B2 PtAl in Pm-3m by DFT-r2SCAN => mean atomic volume 14 Å^3/atom
SrNiAlGe2 in I4mm by BLYP => mean atomic volume 21 Å^3/atom
ordered Cs0.75Rb0.25Te in Pm by DFT-r2SCAN => mean atomic volume 45 Å^3/atom
kotulskite (PdTe) in P63/mmc by DFT (LDA) => mean atomic volume 20 Å^3/atom; vs measured: volume 21.17 Å³/atom (diffraction)